Simulation summary

With HSE06@PBE, we obtain for a (0001)-oriented surface of lonsdaleite (carbon) (H-terminated 8.3 Å slab) a calculated minimum direct band gap of 3.246 eV. In experiments on bulk C (diamond, Fd-3m), the smallest direct gap is 7.4 eV (298 K). With PBE0@PBE, we obtain for a (010)-oriented ordered Sn0.5Si0.5O2 surface (space group Cmmm) (6.4 Å thin film) a calculated minimum direct band gap of 4.355 eV. Calculations on a (010)-oriented surface of Ta2O5 (tantalum pentoxide) (space group Pmmn) (6.6 Å thin film) with optB86b-vdW yield a calculated minimum direct band gap of 2.918 eV. Measurements on bulk Ta2O5 (Amm2) find a band gap of 4.0 eV (powder, diffuse reflectance). Calculations on a two-dimensional crystal of ordered InSbSe1.5Te1.5 (space group Cm) (2L) with HSE06@PBE yield a calculated minimum direct band gap of 0.848 eV.